Computed values

When tetragonal Zr$_{4}$CuGe in I422, tetragonal is calculated with r²SCAN, the mass density is 7.06 g cm⁻³, the ΔE vs. competing phases is 28 meV per atom, the cohesive energy E$_{c}$ is 5.53 eV per atom and the DOS at the Fermi level is 1.22 per eV per atom. When orthorhombic lithium aluminum diselenide in Pna2$_{1}$, orthorhombic is calculated with r2SCAN+rVV10, the mass density is 3.47 g cm⁻³, the ΔE vs. competing phases is -91 meV per atom and the cohesive energy E$_{c}$ is 3.94 eV per atom. We ran r2SCAN+U, by a search for non-collinear orders on FeO in C2/c and found that its total magnetization from a noncollinear calculation is 0.00 μB per formula unit. We ran r²SCAN on the (100) surface plane of orthorhombic TiPd martensite and found that its surface formation energy is 1.76 J m-2. When the (310) surface of Co5SiB2 in I4/mcm is calculated with r²SCAN, the surface formation energy is 2.59 J m-2. When PdSeI in P42/mmc is calculated with r2SCAN+rVV10, the net spin moment is 0.00 μ_B/atom. When monoclinic silicon dibromide dichloride in C2/c, monoclinic is calculated with r²SCAN, the high-frequency dielectric constant ε$_{∞}$ (r2SCAN) is 2.72. When monoclinic calcium monoaluminate in P2$_{1}$, monoclinic is calculated with the RPA on the volume (on r2SCAN's orbitals), the RPA equilibrium volume is 12.86 Å^3/atom. When CaAl2O4 (P21/c) is measured, the volume is 12.76 Å³/atom (diffraction). When orthorhombic Sr$_{2}$CdAs$_{2}$ in Cmc2$_{1}$, orthorhombic is calculated with r2SCAN+rVV10, the mass density is 5.10 g cm⁻³, the ΔE vs. competing phases is -72 meV per atom and the cohesive energy E$_{c}$ is 3.42 eV per atom. We ran r²SCAN on the (110) surface plane of cubic Y$_{3}$Ir$_{4}$Ge$_{13}$ in Pm$\bar{3}$n, cubic and found that its surface formation energy is 1.05 J m-2. When wurtzite-derived Mg$_{2}$PN$_{3}$ is calculated with diffusion Monte Carlo on cohesion (with LDA's fixed nodes), the DMC cohesive energy is 4.63 eV per atom. We ran r²SCAN on monoclinic SrGa$_{4}$O$_{7}$ in C2/c, monoclinic and found that its formation energy per atom is -2.30 eV per atom. When orthorhombic ytterbium manganite is calculated with r2SCAN+U, the mass density is 8.37 g cm⁻³, the ΔE vs. competing phases is 25 meV per atom and the DOS at the Fermi level is 0.65 per eV per atom. When the (0001) surface plane of rhombohedral Pt$_{2}$Te$_{3}$ in R$\bar{3}$m, rhombohedral is calculated with r2SCAN+rVV10, the vacuum work function is 4.67 eV. When trigonal Y$_{2}$ScN$_{3}$ in P$\bar{3}$m1, trigonal is calculated with HSE, the calculated bandgap is 0.99 eV. When rhombohedral Mn$_{4}$Co$_{3}$ in R$\bar{3}$, rhombohedral is calculated with r²SCAN, the atomic volume is 11.9 Å^3/atom. When hexagonal NdIr$_{3}$Ga$_{2}$ in P6/mmm, hexagonal is calculated with r²SCAN, the shear modulus μ is 94.1 GPa and the E is 242 GPa. When tetragonal calcium nickel nitride in P4$_{2}$/mmc, tetragonal is calculated with PBEsol+DMFT at 600 K, paramagnetic, the DMFT electronic specific heat coefficient per formula unit is 5.5 mJ/(mol K²) and the band gap of the paramagnetic state from DMFT is 0.0 eV. We ran HSE on CuAuAl2S4 in I-42m and found that its calculated bandgap is 2.15 eV. When rhombohedral Bi$_{2}$Po$_{3}$ in R$\bar{3}$m, rhombohedral is calculated with r2SCAN+rVV10, the shear modulus μ is 19 GPa and the E is 49 GPa. When hexagonal Co$_{5}$Al in P$\bar{6}$2m, hexagonal is calculated with r2SCAN+DMFT at 600 K with a fixed double counting, paramagnetic, the band gap of the paramagnetic state from DMFT is 0.0 eV and the max. long-lived local moment m$_{z}$ (DMFT, PM phase) is 0.52 μB. When orthorhombic distrontium copper trioxide in Immm, orthorhombic is calculated with r2SCAN+U, the shear modulus μ is 61 GPa and the E is 154 GPa. We ran r²SCAN on LaFeC2 in Amm2 and found that its formation energy per atom is -0.21 eV per atom. When SiICl2 in P21/c is calculated with HSE, the calculated minimum direct band gap is 4.66 eV.